Simulation summary

revPBE predicts that skutterudite RhAs3 has an average volume per atom of 20 Å3/atom. When it is measured, the volume is 18.86 Å³/atom (diffraction). PBEsol gives Nd3Ga3Ge2O10S3 (P-62c) an average volume per atom of 15 Å3/atom. PET-OMATPES (a learned potential that was trained on r²SCAN), at its own relaxed structure and not DFT's predicts that GdPt2 (Fd-3m) has an average volume per atom of 19 Å3/atom. When GdPt2 (Fd-3m) is measured, the volume is 18.54 Å³/atom (diffraction). r²SCAN-L gives K4Nb2S11 (Pca2_1) an average volume per atom of 26 Å3/atom. When it is measured, the volume is 25.87 Å³/atom (293 K, diffraction).